{"formula": "BaPd2Sb2", "sg": "I4/mmm, tetragonal", "xc": "r2SCAN+rVV10", "V/N [Å³ per atom]": 25}
{"formula": "rock-salt EuTe", "sg": "Fm-3m", "xc": "r2SCAN+D3", "V/N [Å³ per atom]": 34, "experiment": "volume 35.68 Å³/atom (diffraction)"}
{"formula": "K2ScTe2F", "sg": "P6_3/mmc, hexagonal", "xc": "r2SCAN+rVV10", "V/N [Å³ per atom]": 28}
{"formula": "GaCl", "sg": "Pnma, orthorhombic", "xc": "r2SCAN+rVV10", "V/N [Å³ per atom]": 24}
{"formula": "K35F39", "sg": "P2/m, monoclinic", "case": "NSP calculation", "xc": "r2SCAN+rVV10", "V/N [Å³ per atom]": 19}
{"formula": "SnGeF8", "sg": "Amm2, orthorhombic", "xc": "r2SCAN+rVV10", "V/N [Å³ per atom]": 13}
{"formula": "MgB2O4", "sg": "I-4, tetragonal", "xc": "HSE06", "V/N [Å³ per atom]": 8}
{"formula": "In5SnSb3Te", "sg": "P1, triclinic", "xc": "r2SCAN+rVV10", "V/N [Å³ per atom]": 35}
{"formula": "Mn4Si", "sg": "C2/m", "xc": "r2SCAN", "V/N [Å³ per atom]": 13}
{"formula": "CrBS3", "sg": "R-3c, rhombohedral", "xc": "PBE", "V/N [Å³ per atom]": 16}
{"formula": "Li4ZrTiN4", "sg": "P2, monoclinic", "xc": "HSE06", "V/N [Å³ per atom]": 9}
{"formula": "BaMnBiF", "sg": "P4/nmm", "xc": "r2SCAN+rVV10", "V/N [Å³ per atom]": 25}
{"formula": "Sc3TlB", "sg": "Pm-3m, cubic", "xc": "r2SCAN", "V/N [Å³ per atom]": 20, "experiment": "volume 18.47 Å³/atom (diffraction)"}
{"formula": "Na2WCl6", "sg": "P-31c, trigonal", "xc": "r2SCAN+rVV10", "V/N [Å³ per atom]": 24}
{"formula": "Ba3SbI3", "sg": "Pmma, orthorhombic", "xc": "r2SCAN+rVV10", "V/N [Å³ per atom]": 49}
{"formula": "NaCrPO4", "sg": "P4_2/m, tetragonal", "xc": "r2SCAN+U", "V/N [Å³ per atom]": 14}
{"formula": "Pr2Fe3B12", "sg": "Pmm2, orthorhombic", "xc": "PBE", "V/N [Å³ per atom]": 10}
{"formula": "BaMn2(PO4)2", "sg": "P1, triclinic", "xc": "r2SCAN", "V/N [Å³ per atom]": 15}
{"formula": "K2Pb2O3", "sg": "I2_13, cubic", "xc": "r2SCAN", "V/N [Å³ per atom]": 22, "experiment": "volume 21.31 Å³/atom (diffraction)"}
{"formula": "BaFe2Te3", "sg": "Amm2", "xc": "r2SCAN+rVV10", "V/N [Å³ per atom]": 30}
{"formula": "Cs2CdBr4", "sg": "Ama2", "xc": "PBE", "V/N [Å³ per atom]": 47, "experiment": "Cs2CdBr4 (Pnma): volume 40.60 Å³/atom (diffraction)"}
{"formula": "CeCu2P2", "sg": "I4/mmm, tetragonal", "xc": "PBE", "V/N [Å³ per atom]": 16}
{"formula": "Y2MgB4O10", "sg": "P2_1/c, monoclinic", "xc": "r2SCAN", "V/N [Å³ per atom]": 9}
{"formula": "RbSnIO6", "sg": "P312, trigonal", "xc": "PBE", "V/N [Å³ per atom]": 18}
{"formula": "Mg7Fe3O10", "sg": "C2/m, monoclinic", "xc": "r2SCAN+U", "V/N [Å³ per atom]": 10}
{"formula": "Ca3Fe2O5", "sg": "Imm2", "xc": "r2SCAN+U", "V/N [Å³ per atom]": 13}
{"formula": "BaCeO3", "sg": "Pnma", "xc": "PBE", "V/N [Å³ per atom]": 17, "experiment": "volume 16.92 Å³/atom (diffraction)"}
{"formula": "LiAgTe", "sg": "F-43m, cubic", "xc": "r2SCAN", "V/N [Å³ per atom]": 24}
{"formula": "KMnF4", "sg": "P2_1/c, monoclinic", "xc": "PBE", "V/N [Å³ per atom]": 16}
{"formula": "TiTcS2Br2", "sg": "P-1, triclinic", "xc": "r2SCAN+rVV10", "V/N [Å³ per atom]": 22}
{"formula": "CoV2S4", "sg": "C2/m, monoclinic", "case": "NSP calculation", "xc": "r2SCAN", "V/N [Å³ per atom]": 14}
{"formula": "Li2MnSe2", "sg": "P-42m", "xc": "r2SCAN+rVV10", "V/N [Å³ per atom]": 20}